DFT results

InS$_{3}$Si, Si$_\text{In}$ (q = 0) defect in a sheet, 30-atom simulation cell, with respect to the elemental phases by HSE06 hybrid DFT (remark: doubtful: it includes the strain energy of another functional's geometry) => defect formation energy 1.4 eV
BiCrO3 in Pnma by DD-r2SCANH (remark: not the ground state) => computed widest gap near the Fermi level 2.719 eV, computed gap between filled and empty levels 2.719 eV, largest spin moment on one atom 2.588 μB [experiment: BiCrO3 (monoclinic distorted perovskite, C2/c): band gap 1.4 eV (powder, soft X-ray emission and absorption), ordered moment 2.55 μB (powder, for Cr, neutron diffraction)]
PdPtSeTe$_{3}$ in P3m1, 2D sheet, 2 ML by r2SCAN+D3(BJ) => density of states within about 0.2 eV of the Fermi level 0.450 states/eV per atom
B$_{2}$CFe$_{3}$Sc$_{6}$Zn$_{3}$ in C2/m by DFT (PBEsol) => computed band gap 0.0 eV
ordered ZnS$_{0.4}$Se$_{0.6}$ in Cm by DFT (PBEsol) => computed widest gap near the Fermi level 1.361 eV, computed gap between filled and empty levels 1.361 eV [experiment: ZnS0.4Se0.6 (alloy, F-43m): band gap 2.83 eV (film, optical transmittance)]
Cr$_{2}$Ru in Fd-3m, V$_\text{Cr}$ (q = 0) defect, 24-atom host supercell, Ru-rich regime by r2SCAN-L (remark: doubtful: it includes the strain energy of another functional's geometry) => defect formation energy 1.6 eV
RhCo3Ni2 in P3m1 by HSE06 hybrid DFT => density of states within about 0.2 eV of the Fermi level 0.366 states/eV per atom, spin polarisation near the Fermi level -37.13 %, largest spin moment on one atom 2.073 μB
Cd$_{4}$SeTe$_{4}$Zn in Cm by r2SCAN meta-GGA => computed widest gap near the Fermi level 1.101 eV, computed gap between filled and empty levels 1.101 eV
AgCl$_{6}$Fr$_{2}$Sc in Fm-3m by r2SCAN+SOC (remark: doubtful) => mean electron mass 1.08 electron masses
Pt2NiCu3 in C2/m, (100) surface, 11.7 Å film by r2SCAN meta-GGA => surface energy 2.1 J/m²
As$_{2}$Rh$_{5}$Y$_{2}$ in P4/mmm, Ni$_\text{Rh}$ defect (14-fold site), on 1 of 20 sublattice sites by vdW-DF-C09 => density of states within about 0.4 eV of the Fermi level 0.536 states/eV per atom
Ba$_{2}$Ga$_{4}$PdZn$_{3}$ in P-4m2, V$_\text{Zn}$ (q = 0) defect (4-fold site), 30-atom simulation cell, with respect to the elemental phases by PET-MAD-S 1.6 (machine-learned potential) => defect formation energy 0.9 eV
ordered MgSe$_{0.5}$Te$_{0.5}$ (110) surface in I-42d, 4.4 Å thick layer by optB86b-vdW (remark: doubtful: it includes the strain energy of another functional's geometry) => surface energy 0.5 J/m²
gamma-silicon nitride in Fd-3m by AFQMC => cohesive energy 5.963 eV/atom [experiment: Si3N4 (α, P31c): cohesive energy 3993.2 kJ/mol, or 5.9124 eV per atom]
Nb3MoAl2C2 in P3m1, (11-20) surface, 4.6 Å film by HSE06 hybrid DFT (remark: doubtful: it includes the strain energy of another functional's geometry) => surface energy 2.7 J/m²
AlCu$_{3}$Ni (11-20) surface in R3m, 7.8 Å thick layer by SevenNet-l3i5 (machine-learned potential) => surface energy 1.6 J/m²
delafossite CoO$_{2}$Pd (11-20) surface in R-3m, 7.0 Å thick layer by DFT-LDA (remark: doubtful: it includes the strain energy of another functional's geometry) => surface energy 2.0 J/m²
O$_{6}$OsRuSr (11-20) surface in P312, 7.9 Å thick layer by HSE06 hybrid DFT (remark: doubtful) => electron affinity 4.7 eV
Rb3KS2 in P-4m2, Bi substituting for S, 1 in 8 by TASK (remark: doubtful: differences from other cells or methods may come from unequal k-meshes, smearings or other settings) => largest spin moment on one atom 0.275 μB
Al$_{4}$Cu$_{7}$Ga in P-1 by DFT (PBEsol) => density of states within about 0.4 eV of the Fermi level 0.229 states/eV per atom
Hf2TiGeO8 in P2/m, La substituting for Hf, 1 in 4 by DFT-LDA (remark: doubtful: it includes the strain energy of another functional's geometry) => substitution energy 3.9 eV
L10 manganese aluminum by DFT (PBEsol) => density of states within about 0.4 eV of the Fermi level 0.595 states/eV per atom, spin polarisation near the Fermi level -40.20 %, largest spin moment on one atom 2.286 μB [experiment: MnAl (τ, P4/mmm): ordered moment 1.94 μB (for Mn)]
Co$_{4}$Ni$_{3}$Pt (11-20) surface in R3m, 3.8 Å thick layer by r2SCAN meta-GGA => net moment 1.3 μB per atom
NbPdZn$_{2}$, (110) slab, approximately 8 Å thick, indexed in the unit cell of the ordered structure by OFR2 => work function 4.3 eV